First-principles data

| crystal | symmetry | case | functional | remark | result | experiment |
|---|---|---|---|---|---|---|
| orthorhombic ZnNa2S2 | Ibam | - | r²SCAN | - | volume 20.9 Å³/atom | - |
| cubic TlRh3B | Pm-3m | - | GGA-PBE | - | density 11.97 g/cm³; energy above competing phases 3 meV/atom; cohesive energy 5.25 eV/atom; states at Fermi level 0.74 per eV per atom | - |
| TlHf3S6 | P-62m | - | r²SCAN | - | volume 25.2 Å³/atom | - |
| trigonal Mn2BiO6 | P-31m | - | r²SCAN+U | - | density 6.87 g/cm³ | - |
| orthorhombic NiTh | Pnma | - | GGA-PBE | - | density 11.16 g/cm³; energy above competing phases 6 meV/atom; cohesive energy 5.96 eV/atom; states at Fermi level 0.99 per eV per atom | - |
| tetragonal Na3NO4 | P-42_1c | - | r²SCAN | - | energy of formation -1.12 eV/atom | - |
| hexagonal Rh3LaB2 (20-21) surface | P6/mmm | - | r²SCAN | - | surface energy 1.59 J/m2 | - |
| rhombohedral Ba2OTe | R-3m | - | r²SCAN | - | volume 30.9 Å³/atom | Ba2OTe (P4/nmm): volume = 31.49 Å³/atom (200 K, diffraction) |
| monoclinic AgPtBa2 | P2_1/m | - | r²SCAN | - | density 7.28 g/cm³; energy above competing phases 19 meV/atom; cohesive energy 3.74 eV/atom; states at Fermi level 0.61 per eV per atom | - |
| AgAlS2 | P3m1 | (01-11) surface | r²SCAN+rVV10 | perhaps lowered by a distortion | surface energy 0.59 J/m2 | - |
| BaRuP | P4/nmm | - | r²SCAN+rVV10 | - | volume 26.9 Å³/atom | - |
| orthorhombic Na7B3N3Cl7 | Pmm2 | - | r²SCAN | - | volume 19.1 Å³/atom | - |
| Mg2ThN2 | P-3m1 | - | r²SCAN | - | shear modulus 93 GPa; Young's modulus 227 GPa | - |
| orthorhombic AuNi2Mg3La3 | Pnma | - | r²SCAN | - | density 6.45 g/cm³; energy above competing phases 19 meV/atom; cohesive energy 3.66 eV/atom; states at Fermi level 0.62 per eV per atom | - |
| cubic HgPtSrBa | F-43m | - | r²SCAN, with faces that a learned potential relaxed and DFT didn't | - | formation energy of a 5 nm particle, from slabs that a learned potential relaxed and DFT didn't -0.484 eV per atom | - |
| trigonal Cu2Ni3Sb6 | P-3m1 | - | r²SCAN | - | density 8.23 g/cm³; cohesive energy 3.46 eV/atom; states at Fermi level 0.534 per eV per atom | - |
| antiperovskite ZnNi3C (100) surface | - | - | r²SCAN | on the NiZn side of (100), with the saddle 0.45 eV below the gas | barrier to splitting gaseous H2 in r2SCAN 0.00 eV | - |
| Hg3S2F2 | I213 | - | r²SCAN+rVV10 | - | density 8.83 g/cm³; energy above competing phases -62 meV/atom; cohesive energy 2.37 eV/atom | density = 8.64 g/cm³ (powder, pycnometry) |
| monoclinic Nb2TeSe2O13 | C2 | - | HSE06+D3 | - | net moment 0.00 μB/atom | - |
| rhombohedral Li4NaH5 | R-3m | - | r²SCAN | - | net moment 0.00 μB/atom | - |
| tetragonal In4NiPa2Te2 | I4/mmm | - | r²SCAN | - | computed band gap 0.00 eV | - |
| Si: silicon with 1 B added and 3 Si removed, in charge state −2, structure 019d5e | - | - | PBEsol | - | energy from the start 0.02 eV | - |
| tetragonal Ir5Mg2GeB2 | P4/mbm | - | r²SCAN | - | computed band gap 0.00 eV | - |
| alpha-GaN | - | - | the study of doping limits (r²SCAN, against HSE06's band edges) | - | n-type doping limit below the conduction-band bottom -1.29 eV; p-type doping limit above the valence-band top 0.07 eV | - |